We ran DD-RSH-CAM on KAgCl2 (space group No. 166) and found that its calculated minimum direct energy gap is 7.906 eV.

We ran GW (G0W0 from r2SCAN) on Ag3H2F (space group No. 139) and found that its calculated electronic band gap is 1.37 eV.

When V3In (space group No. 223) (at 6 GPa) is calculated with PBEsol, the average volume per atom is 14.3 Å3/atom.

We ran PBEsol on In3GaP3As (space group No. 8) (under biaxial strain of +1.2% in the (001) plane) and found that its lowest q = 0 optical phonon frequency ν_opt (minus sign if imaginary) is 49.24 1/cm.

When B3 BeTe (+4.5% [110]/[001] shear strain) is calculated with PBEsol, the static k value is 8.6.

When Ru2CuPtO8 (space group No. 71) is calculated with PBEsol (remark: without LO-TO splitting), the ω_max(Γ) is 729 1/cm.

When pyrite-type PtSb2 is calculated with HSE06, the average volume per atom is 22.5 Å3/atom. Experiment gives it a volume of 22.28 Å³/atom (diffraction).

We ran N12 on In3Al4SbAs6 (space group No. 8) and found that its hole effective mass (harmonic mean over directions) is 0.311 m_e.

We ran HSE06 on GaP (space group No. 136) and found that its calculated electronic band gap is 1.88 eV. When GaP (zincblende, F-43m) is measured, the band gap is 2.3 eV (300 K).

We ran RPA@r2SCAN on CsLiO (space group No. 129) (remark: doubtful: it includes the strain energy of another functional's geometry) and found that its E_f is -1.56 eV per atom.

When LaPtCu4 (space group No. 187) is calculated with r2SCAN, the density is 10.05 g/cm³, the mean nearest-neighbor separation is 2.620 Å, the length of lattice vector a is 5.182 Å, the cell length c is 4.177 Å and the ⟨dNN⟩ (La site, 18-fold coordination) is 3.216 Å.

When TaPt (space group P4/nmm) is calculated with PET-OMat-S (machine-learned potential), the single-crystal elastic constant C44 is 112.8 GPa and the VRH Poisson's ratio is 0.340.

We ran PBEsol on Sc4CS3 (space group No. 139) and found that its density of states within about 0.2 eV of the Fermi energy is 0.348 states/eV per atom, its Hill-averaged shear modulus GH is 80.45 GPa, its modulus of elasticity (Hill average) is 195.8 GPa, its single-crystal elastic constant C11 is 283.9 GPa, its single-crystal elastic constant C12 is 38.65 GPa and its single-crystal elastic constant C13 is 39.20 GPa.

When Mg4ZnO5 (space group No. 71) (under biaxial strain of -3% in the (010) plane) is calculated with r2SCAN, the energy relative to the unstrained structure is 20.50 meV atom⁻¹ and the average of the two in-plane principal stresses (tension taken as positive) is -12.36 GPa.

We ran PBEsol on Hf3TiCN2 (space group I4mm) and found that its density of states within about 0.2 eV of the Fermi energy is 0.497 states/eV per atom, its Hill-averaged shear modulus GH is 126.2 GPa, its modulus of elasticity (Hill average) is 319.4 GPa, its single-crystal elastic constant C11 is 421.2 GPa, its single-crystal elastic constant C12 is 146.6 GPa and its single-crystal elastic constant C13 is 117.1 GPa.

When Zn3Cu (space group I4/mmm) is calculated with r2SCAN, the lowest q = 0 optical phonon frequency ν_opt (minus sign if imaginary) is 139.8 1/cm.

We ran WC on BaSr2As2 (space group No. 164) (remark: doubtful: the cell and its end members may not have kept one structure) and found that its energy of mixing ΔE_mix (reference states: Sr3As2 and Ba3As2, both in space group P-3m1) is -25.44 meV atom⁻¹.

We ran r2SCAN-L on Zn2SSe (space group No. 160) (+2% biaxial (0001) strain at constant perpendicular cell length) and found that its calculated minimum direct energy gap is 1.629 eV.

We ran LDA on cubic SrF2 (initial structure: Pnma) and found that its average volume per atom is 15.2 Å3/atom. Experimentally, it has a volume of 15.54 Å³/atom (diffraction).

We ran r2SCAN on Mo6As5P (space group No. 189) and found that its length of lattice vector a is 5.770 Å, its cell length c is 6.598 Å, its density is 8.565 g/cm³ and its mean nearest-neighbor separation is 2.508 Å.

When ZB GaAs (+2.4% [111] uniaxial strain) is calculated with r2SCAN, the average volume per atom is 23.1 Å3/atom. When unstrained GaAs (F-43m) is measured, the volume is 22.59 Å³/atom (diffraction).

When LaHgSbO (space group No. 129) is calculated with MACE-MPA-0 (machine-learned potential) (remark: without LO-TO splitting), the ω_max(Γ) is 350 1/cm.

When Li3Ag2AuF6 (space group No. 12) is calculated with PBEsol (remark: without LO-TO splitting), the ω_max(Γ) is 515 1/cm.

We ran r2SCAN+D3(BJ) on InPbS3 (space group No. 162) and found that its lowest q = 0 optical phonon frequency ν_opt (minus sign if imaginary) is 28.50 1/cm.